DFT results

Compound & Symmetry & System & Theory & V/N [Å³ per atom] & experiment \\
\hline
SnZnO2 & P4mm & - & rVV10 & 17.4 & - \\
YScGa4N6 & Cm & -1.6% biaxial strain in the (100) plane & r2SCAN meta-GGA & 12.6 & - \\
Zr5CN4 & C2/m & - & GGA-PBE & 12.4 & - \\
CsF$_{6}$KSi & F-43m & [110] axis strained uniaxially by +0.75% & GGA-PBEsol & 17.4 & - \\
rhombohedral ScBi$_{2}$AlO$_{6}$ & R3 & - & SevenNet-l3i5 (machine-learned potential) & 12.7 & - \\
O$_{3}$PbSn & Amm2 & - & MACE-MPA-0 (machine-learned potential) & 14.3 & O3PbSn (Fd-3m): volume 15.39 Å³/atom (diffraction) \\
BaMgF4 & P4/mmm & - & GGA-PBE & 15.0 & BaMgF4 (Cmc21): volume 14.44 Å³/atom (100 K, diffraction) \\
BiNaO$_{6}$Zr$_{2}$ & P4mm & - & GGA-PBE & 14.7 & - \\